DFT results

| crystal | space group | case | method | remark | result | experimental value |
|---|---|---|---|---|---|---|
| GaAlPAs | Pmm2 | -2.4% uniaxial strain along [010] | rSCAN | - | average volume per atom 21.4 Å³/atom | - |
| IrRhCo2 | Cm | -1% uniaxial strain along [010] | optB86b-vdW | - | near-Fermi-level density of states (DOS, window half-width ≈ 0.2 eV) 1.452 states/eV per atom; average Fermi velocity 3.109 10⁵ m/s; degree of spin polarisation around E_F -2.47 %; maximum site-projected spin moment 1.033 μ_B | - |
| Mn3FeSi4 | R3 | +1% uniaxial strain along [0001] | PBE | - | computed band gap E_g 0.00 eV | - |
| WMoSe4 | - | sheet, -2% biaxial strain in its plane | PW91 | - | ionization potential (IP) 5.17 eV | - |
| zinc oxide (ZnO) | P63/mmc | - | PBE+D2 | doubtful: it includes the strain energy of another functional's geometry | energy relative to wurtzite 290.8 meV per atom | - |
| MgZn2Te3 | Pmm2 | - | PBEsol | doubtful: it includes the strain energy of another functional's geometry | ΔE_f -0.52 eV per atom | - |
| silica (SiO2) | I4/mmm | - | HSE06@PBE | - | computed min. direct gap 7.059 eV | SiO2 (P42/mnm): optical gap = 8.75 eV (single crystal, 290 K, optical absorption threshold) |
| Sr2ZrSnO6 | P4/mbm | - | PBEsol | - | total-energy difference E − E(ordered I4/m) 9.502 meV per atom | - |
| RbSn2AsBr2 | P-6m2 | - | PBEsol | - | lattice constant a 4.200 Å; lattice constant c 12.21 Å; theoretical density 4.966 g/cm3; average distance from each atom to its closest neighbor 3.110 Å; d_min(As–first shell) 2.944 Å; first-shell As bond distance (max.) 2.944 Å | - |
| WMoS4 | - | sheet | HSE06@PBE | - | ionization potential (IP) 5.98 eV | - |
| SrCu3Mn4O12 | Im-3 | - | r2SCAN | - | maximum site-projected spin moment 3.390 μ_B | - |
| Au9HgSn2 | C2 | +1% biaxial strain in the (001) plane | PBE | - | average volume per atom 19.5 Å³/atom | - |
| SrZrNi4P4 | C2/m | - | PBEsol | - | near-Fermi-level density of states (DOS, window half-width ≈ 0.2 eV) 0.327 states/eV per atom | - |
| Mg3PAs | Cmme | +1.2% uniaxial strain along [001] | PBEsol | - | first-shell Mg bond distance (max.) 2.685 Å; mean lateral strain ε_lat -0.281 % | - |
| Al2AsSb | R3m | - | PET-OMAD-S (machine-learned potential) | - | bulk elastic modulus 57 GPa | - |
| GeSnO4 | P63mc | on the lattice of GeTiO4 | r2SCAN | without LO-TO splitting | highest phonon wavenumber at q = 0 (without LO–TO splitting) 1194 cm^-1 | - |